| Crystal | Symmetry | Functional | Result | experimental value |
|---|---|---|---|---|
| rock-salt KCl | Fm-3m | HSEsol | Debye temperature 240 K | Debye temperature 230 K (sylvite) |
| Mo3Sb7 | Im-3m, No. 229 | MS2 | longitudinal speed of sound 4.81 km/s; transverse speed of sound 2.62 km/s; Debye temperature 310 K | Debye temperature 283 K (polycrystal, calorimetric, relaxation calorimetry) |